Calculated properties

rhombohedral lanthanum aluminate in R-3c; revPBE+D3; calculated band gap 4.06 eV; vs lab value: band gap 5.6 eV (single crystal, optical measurement)
BaGa4Se7 in Pc; AM05; lattice constant a 7.652 Å; b-axis length 6.573 Å; c-axis lattice parameter 14.826 Å; β angle 120.92 °; vs lab value: a = 7.625, b = 6.511, c = 14.702 Å (X-ray diffraction, on the paper's own axes)
orthorhombic lithium thioindate; r²SCAN; V/N 22.9 Å3/atom; vs lab value: volume 22.43 Å³/atom (diffraction)
RbSb in P212121; RPBE; lattice constant a 7.522 Å; b-axis length 7.724 Å; c-axis lattice parameter 13.362 Å; vs lab value: a = 7.197, b = 7.315, c = 12.815 Å (diffraction, on the paper's own axes)
rock-salt lead selenide; SCAN; V/N 29.1 Å3/atom; vs lab value: volume 28.45 Å³/atom (120 K, diffraction)
LiFePO4 in Pnma; revPBE+D3 (remark: D3 may have made this false); static dielectric constant ε0 9.6
marcasite-type RuSb2 in Pnnm; SCAN; V/N 21.2 Å3/atom; vs lab value: volume 21.05 Å³/atom (diffraction)
RhGa3 in P4_2/mnm; r²SCAN0; lattice constant a 6.449 Å; c-axis lattice parameter 6.498 Å; vs lab value: a = 6.481, c = 6.527 Å (powder XRD)
Ba2B6O9(OH)4 in P2_1; B3LYP; lattice constant a 6.961 Å; b-axis length 8.787 Å; c-axis lattice parameter 8.620 Å; β angle 100.92 °
inverse spinel nickel ferrite in Imma; optB88-vdW (remark: without LO-TO splitting); highest optical phonon frequency at Γ 608 cm-1; vs lab value: NiFe2O4 (inverse spinel, Fd-3m): highest zone-centre phonon 704 cm⁻¹ (single crystal, 300 K, polarized Raman spectroscopy)
Bi12GeO20 in I23; r²SCAN, corrected for spin-orbit coupling; calculated band gap 2.62 eV; vs lab value: band gap 3.2 eV (single crystal)
rock-salt lead telluride in Fm-3m; HSEsol; bulk modulus K 46 GPa; vs lab value: bulk modulus 39.8 GPa